Simulation summary

Within PBEsol, rhombohedral BiAlO3 (space group R3c) (remark: doubtful: it includes the strain energy of another functional's geometry) is found to have a formation energy from the elements of -2.22 eV atom⁻¹.
Within PBE+D2, neutral Cu_i in trigonal GeSi5 (space group P-3m1) (48-atom cell, Ge-rich growth conditions) (remark: doubtful: it includes the strain energy of another functional's geometry) is found to have a defect formation energy of 1.66 eV.
Within PET-OMAD-S (machine-learned potential), a neutral C interstitial in Cu (space group Fm-3m) (27-atom cell, from the pure elements) is found to have a defect formation energy of 2.64 eV.
Within r2SCAN, neutral V_Ag in tetragonal BaAg2O2 (space group I4_1/amd) (30 atoms per supercell) is found to have a computed largest E_g near the Fermi energy of 2.272 eV and a computed HOMO-LUMO gap of 0.000 eV.
orthorhombic Si2CN4(100) (space group Aea2) (5.5-Å-thick slab) was studied in PBE, where its ionization potential (IP) equals 6.41 eV.
Within r2SCAN, the (10-10) surface of NiAs-type MgTe (space group P63/mmc) (18.1 Å film) is found to have a computed direct band gap of 1.873 eV. Measurements on bulk MgTe (F-43m) find a band gap of 3.6 eV.
monoclinic ordered Ga0.5Al0.5Sb (space group Cm) was studied in LDA, where its directionally averaged hole effective mass (harmonic mean) equals 0.060 m_e.
Within PBEsol, cubic beryllium telluride(110) (space group F-43m) (9.9-Å-thick slab) is found to have a nearest-neighbor distance averaged over all atoms of 2.391 Å, a film thickness (nucleus to nucleus) of 8.259 Å and a separation of the closest pair of atoms of 2.362 Å.